First-principles data

crystal  symmetry  system  theory  result  observed
InGaN$_{2}$  P$\bar{4}$m2, no. 115  -  HSE06  calculated VBM–CBM gap 1.4 eV  In0.5Ga0.5N (alloy, wurtzite, P63mc): band gap 1.75 eV (film, 295 K, optical absorption)
AlBN$_{2}$  R3m, no. 160  +3% biaxial strain parallel to (0001)  LDA  cell volume per atom 8 Å³ per atom  -